Computed values

| Formula | Space group | System | Method | Remark | Result | observed |
|---|---|---|---|---|---|---|
| InB$_{3}$P$_{2}$Sb$_{2}$(11$\bar{2}$0) surface | R3m | film thickness 9.3 Å | DFT (PBE) | - | γ$_{surf}$ 0.53 J m⁻² | - |
| HfWO4 | Cmmm | - | DFT (PBEsol) | - | frequency of the lowest Γ-point optical mode (negative values denote imaginary frequencies) -139.8 cm-1 | - |
| YScSi$_{2}$O$_{7}$ | C2 | Al-for-Si substitution ($\mathrm{Al_{Si}}$), 1/6 substitution | r2SCAN+D3(BJ)-ATM | - | calculated maximum gap around the Fermi energy 4.731 eV; calculated HOMO-LUMO energy gap ΔE$_{HL}$ 0.527 eV | - |
| PbSn$_{3}$O$_{4}$ | P4mm | two-dimensional structure, 3-layer slab | PBE+D3(BJ) | doubtful | E$_{vac}$ − E$_{CBM}$ 2.67 eV | - |
| wilkmanite (Ni$_{3}$Se$_{4}$) | - | - | SevenNet-l3i5 (machine-learned potential) | - | cell volume per atom 16.8 Å^3/atom | volume 16.79 Å³/atom (diffraction) |
| NiPt(11$\bar{2}$0) surface | R$\bar{3}$m | film thickness 5.4 Å | DFT (PBE) | - | average nearest-neighbour interatomic distance 2.527 Å; slab thickness between the outermost nuclei 4.005 Å; min. internuclear distance 2.495 Å | - |
| Ag$_{3}$Sb | Pmmn | - | revPBE+D3(BJ) | - | electronic density of states near the Fermi level (within about 0.4 eV) 0.252 states/eV per atom | - |
| ordered W$_{0.5}$Mo$_{0.5}$Se$_{2}$ | - | Sb-for-W substitution ($\mathrm{Sb_{W}}$) in a sheet, 1/6 substitution | GFN1-xTB (tight binding) | - | calculated maximum gap around the Fermi energy 0.399 eV; calculated HOMO-LUMO energy gap ΔE$_{HL}$ 0.000 eV | - |
| Zn6P3ICl2 | - | sheet | DFT (PBE) | doubtful | E$_{vac}$ − E$_{CBM}$ 3.43 eV | - |
| ordered AgCd$_{0.5}$Hg$_{0.5}$AsS$_{3}$ | P1 | - | DFT (PBEsol) | - | heat of formation -0.22 eV per atom | - |
| antiperovskite Na$_{3}$OCl | - | Li-for-Na substitution ($\mathrm{Li_{Na}}$), 1/24 substitution | r2SCAN meta-GGA | - | energy of substitution -0.52 eV | - |
| ordered Li$_{2}$VMo$_{0.5}$W$_{0.5}$O$_{4}$ | P$\bar{1}$ | - | LDA+U | - | electronic density of states near the Fermi level (within about 0.4 eV) 0.362 states/eV per atom | - |
| In4GaP2As3 | Imm2 | - | DFT (PBEsol) | - | mixing enthalpy with respect to Imm2 Ga$_{5}$P$_{2}$As$_{3}$ and Imm2 In$_{5}$P$_{2}$As$_{3}$ 6.880 meV per atom | - |
| ZrMo$_{2}$O$_{8}$ | P$\bar{3}$m1 | two-dimensional structure, 2-layer slab | PBE+D3(BJ) | - | calculated bandgap energy 3.18 eV | - |
| ordered ZnS$_{0.5}$Se$_{0.5}$(10$\bar{1}$0) surface | P6$_{3}$mc | film thickness 10.1 Å | DFT-LDA | - | IP 5.59 eV | - |
| Ga$_{2}$Se$_{3}$(0001) surface | P6$_{1}$22 | film thickness 16.0 Å | GLLB-SC | - | calculated bandgap energy 1.96 eV | bulk Ga2Se3 (β, Cc): band gap 1.98 eV (300 K, electrical) |